Simulation summary

## Rb₂VF₂Cl₄ (C2/m), sulfur-on-chlorine substitution (site 1 of 2), 1/16 substitution
r2SCAN meta-GGA results
calculated maximum gap around the Fermi energy: 1.106 eV
calculated energy of the lowest unoccupied state relative to the highest occupied state: 1.106 eV

## MgHgZnSe₃ (P3m1), thallium-on-mercury substitution, 1/4 substitution
DD-RSH-CAM results
remark: doubtful
calculated maximum gap around the Fermi energy: 0.586 eV
M_tot per cell: 0.500 μB
maximum local spin moment: 0.128 μB

## Pb2SeTe (Pmm2)
HSE06 hybrid DFT results
calculated maximum gap around the Fermi energy: 0.867 eV
calculated energy of the lowest unoccupied state relative to the highest occupied state: 0.867 eV
lab value: PbSe0.5Te0.5 (alloy, Fm-3m): band gap 0.3 eV (300 K, optical gap)

## Th3P4-type trizirconium tetranitride
MN12-SX results
calculated maximum gap around the Fermi energy: 1.823 eV
calculated energy of the lowest unoccupied state relative to the highest occupied state: 1.823 eV
lab value: band gap 1.6 eV (cubic (c-Zr3N4))